DFT results

## Pd3Ni3Ge2Si (Pm)
PET-OMat-S (machine-learned potential) results
E_form: -0.45 eV atom⁻¹

## MgZnCd2O4 (Amm2)
SevenNet-l3i5 (machine-learned potential) results
E_form: -1.49 eV atom⁻¹

## rhombohedral MgHgSi2O6 (#146)
WC results
E_form: -2.30 eV atom⁻¹

## HfTiO4 (P21/m)
SCAN results
remark: doubtful: it includes the strain energy of another functional's geometry
E_form: -3.55 eV atom⁻¹
measured: HfTiO4 (orthorhombic alpha-PbO2 type, disordered, Pbcn): formation enthalpy -2034 kJ/mol (powder, 298 K, oxide-melt solution calorimetry with tabulated oxide enthalpies)

## phenacite-type germanium nitride
PBE results
remark: doubtful: it includes the strain energy of another functional's geometry
E_form: 0.02 eV atom⁻¹
measured: Ge3N4 (phase not stated): formation enthalpy -65.3 kJ/mol, or -0.0967 eV/atom (298 K)

## AuCu3-type YIn3
PBE results
E_form: -0.43 eV atom⁻¹

## rhombohedral NaLiTaNbO6 (#146)
r²SCAN results
E_form: -2.83 eV atom⁻¹

## Nb3MoS8 (Cm), sheet, 1 layer
PBE+D3(BJ) results
E_form: -1.04 eV atom⁻¹

## orthorhombic V2TaNbO8 (#21)
PBE results
E_form: -2.58 eV atom⁻¹

## rhombohedral Al3InSb3N (#160)
PBEsol results
E_form: -0.11 eV atom⁻¹

## monoclinic NaAg2In3S6 (#12)
PET-OMat-S (machine-learned potential) results
E_form: -0.53 eV atom⁻¹

## Hf5Zr2N7 (R-3m)
PET-OMAD-S (machine-learned potential) results
E_form: -1.95 eV atom⁻¹

## rhombohedral BaScAlB2O7 (#146)
PBE results
E_form: -2.92 eV atom⁻¹

## cubic V12CdHgGe2 (#202)
PET-OMAD-S (machine-learned potential) results
E_form: -0.07 eV atom⁻¹

## monoclinic ZnAl4HfN6 (#8)
MACE-MPA-0 (machine-learned potential) results
E_form: -1.27 eV atom⁻¹

## orthorhombic PAsO4 (#62)
MACE-MPA-0+D3(BJ) (machine-learned potential) results
E_form: -1.91 eV atom⁻¹

## 2H-WSSe
rev-vdW-DF2 results
remark: doubtful: it includes the strain energy of another functional's geometry
E_form: -0.75 eV atom⁻¹

## Sb3As5 (R3m)
SevenNet-l3i5 (machine-learned potential) results
E_form: 0.00 eV atom⁻¹

## monoclinic Sr4Mg2P3Cl3 (#12)
WC results
remark: doubtful: it includes the strain energy of another functional's geometry
E_form: -1.36 eV atom⁻¹

## orthorhombic InBAlAs3 (#44)
r²SCAN results
E_form: -0.13 eV atom⁻¹

## orthorhombic InGaAl3As5 (#44)
PBEsol+D3(BJ) results
remark: doubtful: it includes the strain energy of another functional's geometry
E_form: -0.31 eV atom⁻¹

## orthorhombic Hg5S2Se2Te (#44)
PET-OMat-S (machine-learned potential) results
E_form: -0.15 eV atom⁻¹

## β-silicon nitride (#176)
PET-MAD-S 1.6 (machine-learned potential) results
E_form: -1.30 eV atom⁻¹
measured: formation enthalpy -828 kJ/mol, or -1.226 eV/atom (powder, 298.15 K, fluorine combustion calorimetry)

## Hf3Zr2S10 (C2/m)
MACE-MPA-0+D3(BJ) (machine-learned potential) results
E_form: -1.68 eV atom⁻¹

## orthorhombic InAg3O2 (#51)
PBE results
E_form: -0.18 eV atom⁻¹

## rhombohedral GeBi2I2 (#166), free-standing 2D crystal, thickness 1 layer
PBE+D3(BJ) results
E_form: -0.27 eV atom⁻¹

## chalcopyrite CuBSe2
PET-OMat-S (machine-learned potential) results
E_form: -0.11 eV atom⁻¹

## tetragonal CaCo2Ge2 (#139)
PET-OMat-S (machine-learned potential) results
E_form: -0.47 eV atom⁻¹

## orthorhombic WMoTe4 (#31)
PBE+D3(BJ) results
E_form: -0.16 eV atom⁻¹

## monoclinic WMoSi4 (#12)
PBE results
E_form: -0.41 eV atom⁻¹

## InAlGa2O6 (R3)
PBE results
E_form: -2.00 eV atom⁻¹

## Al5InAs6 (Cm)
revPBE+D3(BJ) results
remark: doubtful: it includes the strain energy of another functional's geometry
E_form: -0.31 eV atom⁻¹